GaP(110) surface, 9.6 Å thick by PBE -> computed Eg 0.94 eV; vs lab value: bulk GaP (cubic, F-43m): band gap 2.26 eV (300 K)
TiCrN2 [P4/mmm], (110) surface, 6.2 Å film by r2SCAN -> electronic DOS in a window of about ±0.2 eV centered on the Fermi energy 0.167 states/eV per atom, spin polarization near the Fermi level -32.74 %, largest atomic spin magnetic moment 3.057 Bohr magnetons
AgCo3(111) surface [No. 221], 4.3 Å thick by PBE -> work function Φ 4.83 eV
W2Mo2S3Se5 [P3m1], Sc substituting for W (next to 6 Se), 1 in 6 by revPBE (remark: doubtful: it includes the strain energy of another functional's geometry) -> substitution energy -0.61 eV
ordered Sn0.75Si0.25C [No. 215], neutral tin antisite on the silicon site (Sn_{Si}), 32-atom supercell by LDA -> computed max. energy gap near EF 1.583 eV, computed energy gap between occupied and unoccupied states 1.583 eV
YScInN3 [No. 44], titanium-on-indium substitution (Ti_{In}), -1% (100) epitaxial strain, dopant fraction 1/5 by r2SCAN+rVV10 (remark: doubtful: the moment doesn't fit the electron count, so bands are partly filled on this k-mesh) -> computed max. energy gap near EF 0.994 eV, computed energy gap between occupied and unoccupied states 0.000 eV
Mg2CdHg2S5 [No. 119] by LDA -> hole effective mass (harmonic mean over directions) 0.332 m_0, G_VRH 17.27 GPa, Young's modulus (Voigt–Reuss–Hill average) 47.57 GPa, elastic constant C11 95.58 GPa, elastic constant C12 43.68 GPa
Ge(111) surface, 10.0 Å layer with hydrogen surface passivation by HSE06 -> ionisation energy 4.87 eV
NbW2 [I4/mmm], (100) surface, 4.8 Å film by PET-MAD-S 1.6 (machine-learned potential) -> surface energy per unit area 3.75 J m⁻²
Li2TaNbO6(11-20) surface [No. 148], 10.4 Å thick by WC (remark: doubtful: the cells may differ in a second way, such as a distortion that only some of them made, so their differences needn't come from the stated change) -> ionisation energy 6.78 eV
SbSI [No. 62] by PBE+D3(BJ) -> cell parameter a 8.426 Å, b-axis lattice constant 4.057 Å, unit cell dimension c 10.12 Å; vs lab value: a = 8.52, b = 4.1, c = 10.13 Å (diffraction, on the paper's own axes)
YLuAsBi [R3m], (11-20) surface, 4.2 Å film by PBEsol -> computed direct band gap 0.896 eV
ordered Si0.5Ge0.5 [No. 156], antimony-on-germanium substitution (Sb_{Ge}) (next to 4 Si), on 1 of 16 sublattice sites by LDA -> computed energy gap between occupied and unoccupied states 0.000 eV
rutile MgF2(110) surface [No. 136], 9.8 Å thick by LDA -> computed Eg 5.66 eV; vs lab value: bulk MgF2 (P42/mnm): band gap 12.4 eV (reflectance)
CrB4 [No. 71] by PBEsol -> cell parameter a 2.829 Å, b-axis lattice constant 4.710 Å, unit cell dimension c 5.464 Å, mass density 4.344 g cm⁻³, average nearest-neighbor distance ⟨dNN⟩ 1.795 Å, minimum interatomic distance 1.723 Å; vs lab value: a = 2.872, b = 4.748, c = 5.486 Å (293 K, diffraction, on the paper's own axes); CrB4 (orthorhombic, Pnnm): density 4.25 g/cm³
Co3NiPtCu3Al8 [No. 25] by PBEsol -> enthalpy of formation -0.52 eV/atom
LiGaSe2(11-20) surface [No. 160], 16.2 Å thick by PBE -> average nearest-neighbor distance ⟨dNN⟩ 2.396 Å, film thickness t from the outermost nuclear positions 15.43 Å, minimum interatomic distance 2.285 Å
TiSiO4(100) surface [No. 65], 12.6 Å thick by PBE -> surface energy per unit area 0.55 J m⁻²
TaMoO4 [No. 187], antimony-on-molybdenum substitution (Sb_{Mo}), on 1 of 4 sublattice sites by rev-vdW-DF2 -> cell parameter a 2.960 Å, unit cell dimension c 9.726 Å, ⟨dNN⟩ (dopant site, 6-fold coordination) 2.233 Å, relative variation of the volume per atom 3.017 %
TiSnS2Se2 [No. 12] by r2SCAN -> electronic DOS in a window of about ±0.2 eV centered on the Fermi energy 0.221 states/eV per atom
MnP-type PtGe [Pnma] by SCAN -> electronic DOS in a window of about ±0.2 eV centered on the Fermi energy 0.235 states/eV per atom
3R-GaSe, phosphorus-on-selenium substitution (P_{Se}) (site 1 of 2), +2% (0001) epitaxial strain, dopant fraction 1/14 by MACE-MPA-0+D3(BJ) (machine-learned potential) -> substitution energy 1.12 eV
Zr3Ta2C5 [C2/m], neutral Zr vacancy (site 2 of 2), 30-atom cell, from the pure elements by PBE -> E_f 6.27 eV
LaYO3(11-20) surface [No. 156], 7.6 Å thick by HSE06@PBE -> computed Eg 4.28 eV